Computed values

[PET-OMat-S (machine-learned potential)] AgHg2InS4 [Cm]: volume = 26 A^3/atom
[r2SCAN+D3(BJ)] ZrHf2Se4Te2 [P3m1], in the ZrPt2Se4Te2 lattice: mean nearest-neighbor separation = 2.685 Å, ⟨d⟩ from the Hf site to its 6 NNs = 2.689 Å
[r2SCAN] Cs2PbCl3I [I4mm]: mass per unit volume = 3.950 g/cm^3, mean nearest-neighbor separation = 3.118 Å, lattice parameter a = 5.679 Å, unit-cell parameter c = 18.41 Å, mean nearest-neighbour distance of Cl = 2.825 Å
[DD-RSH-CAM] InCuS2 [P3m1]: calculated VBM–CBM gap = 1.9 eV [observed: InCuS2 (I-42d): band gap 1.53 eV (bulk)]
[HSE12] In3N2As [Cm]: density of states within about 0.4 eV of the Fermi energy = 0.044 states/eV per atom
[r2SCAN] Cd3Zn2S4Se [R3m]: formation energy per atom = -0.8 eV per atom
[PET-OMat-S (machine-learned potential)] TiPt2Ge3 [Pm]: frequency of the lowest Γ-point optical mode (negative values denote imaginary frequencies) = 70.63 cm-1
[GFN1-xTB (tight binding)] rock salt InP [Fm-3m], -0.75% uniaxial deformation along [111]: volume = 20 A^3/atom [observed: unstrained InP (F-43m): volume 25.03 Å³/atom (diffraction)]
[MS-B86bl] ordered In0.4Al0.6As0.6P0.4 [R3m]: volume = 24 A^3/atom
[r2SCAN] TlIn4I4Br [Immm] (remark: doubtful): harmonic average of the effective mass of holes over crystal directions = 0.301 m_e
[r2SCAN] BaLaCd2Sn2 [P-3m1], in the BaLaAu2Sn2 lattice: density of states within about 0.2 eV of the Fermi energy = 0.452 states/eV per atom, free-carrier plasma energy averaged over all directions = 2.728 eV, ab-plane unscreened plasma frequency = 3.224 eV, ω_p ∥ c = 1.240 eV, product of resistivity and electron mean free path, averaged over directions = 29.60 10⁻¹⁶ Ω m², in-plane ρλ product = 21.91 10⁻¹⁶ Ω m²
[WC] ordered Mg0.25Zn0.75S0.25Se0.75 [Pmm2] (remark: doubtful: it includes the strain energy of another functional's geometry): formation energy per atom = -0.8 eV per atom
[LDA] ordered Cd0.5Hg0.5S0.5Te0.5 [R3m], under biaxial strain of -1.2% in the (10-10) plane: calculated VBM–CBM gap = 0.0 eV
[PBEsol] KInS [P2_1/m], under biaxial strain of +2% in the (001) plane: energy relative to the unstrained structure = 1.837 meV per atom, mean in-plane stress (negative in compression) = 0.489 GPa
[PBEsol] Nb3WO6 [R3] (remark: doubtful: the cell is unstable against strain in DFT): C11 = 260.9 GPa, C12 = 270.2 GPa, C13 = 207.6 GPa, C33 = 480.6 GPa, C44 = 82.74 GPa
[PBEsol] BaCuZn3 [I4mm], on the lattice of BaPtZn3: density of states within about 0.2 eV of the Fermi energy = 0.622 states/eV per atom, free-carrier plasma energy averaged over all directions = 5.112 eV, ab-plane unscreened plasma frequency = 5.491 eV, ω_p ∥ c = 4.252 eV, product of resistivity and electron mean free path, averaged over directions = 11.86 10⁻¹⁶ Ω m², in-plane ρλ product = 10.18 10⁻¹⁶ Ω m²
[r2SCAN] AlN [Fm-3m], under biaxial strain of -1.2% in the (001) plane: volume = 8 A^3/atom [observed: unstrained AlN (P63mc): volume 10.43 Å³/atom (diffraction)]
[r2SCAN] BeCu2GeSeS3 [Cm]: conduction-band effective mass = 0.36 m_e
[HSE06] In5As3O3 [Pmm2]: calculated VBM–CBM gap = 0.0 eV
[PBEsol] Al4N3P [P3m1]: frequency of the lowest Γ-point optical mode (negative values denote imaginary frequencies) = 98.78 cm-1
[HSE06] NbNi4 [I4/m]: C33 = 289.5 GPa, C44 = 110.4 GPa, Poisson's ratio (Voigt–Reuss–Hill average) = 0.347, v_L (polycrystal) = 5.885 km/s, isotropic aggregate V_S = 2.847 km/s, Debye temperature from elastic wave velocities = 419.9 K
[TASK] CuSnO3 [Pnma]: density of states within about 0.4 eV of the Fermi energy = 0.358 states/eV per atom, electron spin polarization in an energy window around E_F = -95.64 %, maximum atom-resolved spin moment = 0.665 Bohr magnetons
[PBEsol] ordered HgS0.4Te0.6 [I-4m2]: G_H = 13.54 GPa, E_VRH = 37.11 GPa, C11 = 74.18 GPa, C12 = 30.57 GPa, C13 = 42.25 GPa, C33 = 54.31 GPa
[MS-B86bl] cotunnite HfO2 [Pnma], -1.2% biaxial strain in the (001) plane: energy relative to the unstrained structure = 3.917 meV per atom, mean in-plane stress (negative in compression) = -5.538 GPa